* L12 Al3Y (Pm-3m): rev-vdW-DF2 atomic volume 19.2 Å^3/atom
* γ′-TaCo₃, ε_biax = +1.5% in the (001) plane: GGA-PBEsol atomic volume 11.7 Å^3/atom; vs observed: unstrained TaCo3 (Pm-3m): volume = 12.36 Å³/atom (diffraction)
* C₅N₄ (R3c), under an applied pressure of 1.5 GPa: r2SCAN+D3(BJ) frequency of the lowest Γ-point optical mode (negative values denote imaginary frequencies) 71.64 cm-1
* BaPt₂Al₂ (I4/mmm): r2SCAN+SOC atomic volume 21.5 Å^3/atom
* SrCuF₄ (I4/mcm): HSEsol frequency of the lowest Γ-point optical mode (negative values denote imaginary frequencies) 79.01 cm-1
* ordered Sn₁.₅GeSi₀.₅N₄ (R3m), under an applied pressure of 3 GPa: GGA-PBEsol (remark: without LO-TO splitting) maximum zone-center phonon frequency (no LO-TO splitting) 796 cm-1
* NaLiO2 (P-6m2): HISS electron effective mass m* 0.66 m_e
* CuTlGeS₄ (I4̄): r²SCAN E_f -0.38 eV/atom
* RbNaTeCl6 (P312), on the lattice of RbNaTeBr6: GGA-PBEsol (remark: without LO-TO splitting) maximum zone-center phonon frequency (no LO-TO splitting) 267 cm-1
* PdAuAgCu (I-4m2): r²SCAN atomic volume 15.3 Å^3/atom
* ZrNi₅ (Cmmm): r²SCAN E_f -0.21 eV/atom; vs observed: ZrNi5 (F-43m): formation enthalpy = -210 kJ/mol
* SnGe₄Si (Imm2): MS2 (remark: doubtful: the gap is so narrow that the bands may be inverted) harmonic average of the effective mass of holes over crystal directions 0.071 m_e